According to DFT-PBE, In3Ga3N4As2 [P3m1] has a ΔH_f of 0.01 eV per atom.
According to DFT-PBE, BaAg2Pb [R-3m] has a mean atomic volume of 30.7 Å^3/atom.
At the DFT (LDA) level, InGa3O6 [Cm] (-2.4% biaxial strain in the (100) plane, other dimensions held) shows a theoretical band gap of 1.71 eV. When In0.5Ga1.5O3 (alloy, monoclinic beta-Ga2O3 type (dominant), C2/m) is measured, the band gap is 4.55 eV (film).
According to DFT (LDA), Co5Pt3SiGe3 [P3m1] has a theoretical band gap of 0.00 eV.